First-principles data

crystal	space group	system	method	remark	result	lab value
copper(I) dicyanamide (CuC2N3)	Cmcm, orthorhombic	-	PBEsol+D3(BJ)	doubtful: it includes the strain energy of another functional's geometry	formation energy 0.46 eV per atom	-
MoFeIr2	P4/mmm, tetragonal	-	DFT (PBEsol)	-	density of states within about 0.2 eV of the Fermi level 0.754 states/eV per atom; mean Fermi velocity 4.044 10⁵ m/s; shear modulus (Hill average) 212.7 GPa; Young's modulus (Hill average) 529.5 GPa; elastic constant C11 553.8 GPa; elastic constant C12 248.0 GPa	-
SiCl2F3At	Cmce, orthorhombic	pressurized to 0.5 GPa	r2SCAN+D3(BJ)	-	computed band gap 2.24 eV	-
Zr2NiSi	Pmma, orthorhombic	-	DFT (PBEsol)	-	volume 16.9 Å³ per atom	-
ZrV2S	Cmcm, orthorhombic	at the lattice parameters of ZrTi2S	DFT (r2SCAN)	-	mean distance to the nearest neighbour 2.522 Å; mean distance from the V site to its 3 nearest neighbours 2.474 Å	-
IrCo5Ni	I4mm	-	MACE-MPA-0 (machine-learned potential)	-	volume 11.6 Å³ per atom	-
Pb5GeSe3S3	P4/mmm, tetragonal	-	PET-MAD-S 1.6 (machine-learned potential)	-	lowest optical phonon at the zone centre (negative if imaginary) -120.3 cm⁻¹	-
MnFe4Pt3Co4	Pmmm, orthorhombic	-	MACE-MPA-0 (machine-learned potential)	-	volume 12.9 Å³ per atom	-
MgZr2Mo	P4/mmm, tetragonal	-	DFT (LDA)	-	density of states within about 0.2 eV of the Fermi level 0.973 states/eV per atom; mean Fermi velocity 3.190 10⁵ m/s	-
In2GaP3	P-4m2, tetragonal	-	DFT (PBEsol)	-	volume 23.5 Å³ per atom	-
Mn2Ni2Au	P4/mbm, tetragonal	-	DFT (PBEsol)	-	density of states within about 0.2 eV of the Fermi level 0.735 states/eV per atom; spin polarisation near the Fermi level 26.23 %; largest spin moment on one atom 3.183 μB	-
NaRa2ReO6	Fm-3m, cubic	-	PET-MAD-S 1.6 (machine-learned potential)	-	volume 15.0 Å³ per atom	-
W2Mn4GeSi	P4/mmm, tetragonal	-	DFT (r2SCAN)	-	lowest optical phonon at the zone centre (negative if imaginary) 124.8 cm⁻¹	-
Co4Fe3Ni	P-4m2, tetragonal	-	MEAM (force field)	-	shear modulus (Hill average) 69.95 GPa; Young's modulus (Hill average) 188.2 GPa; elastic constant C11 247.5 GPa; elastic constant C12 190.1 GPa; elastic constant C13 172.7 GPa; elastic constant C33 254.3 GPa	-
Ge3Si6C5	R3m, rhombohedral	pressurized to 1 GPa	rev-vdW-DF2	-	volume 13.2 Å³ per atom	-
Sb2Se2Te	R-3m, rhombohedral	pressurized to 1 GPa	MACE-MPA-0+D3(BJ) (machine-learned potential)	-	volume 27.2 Å³ per atom	Sb2Se2Te (R3m) at ambient pressure: volume 28.79 Å³/atom (diffraction)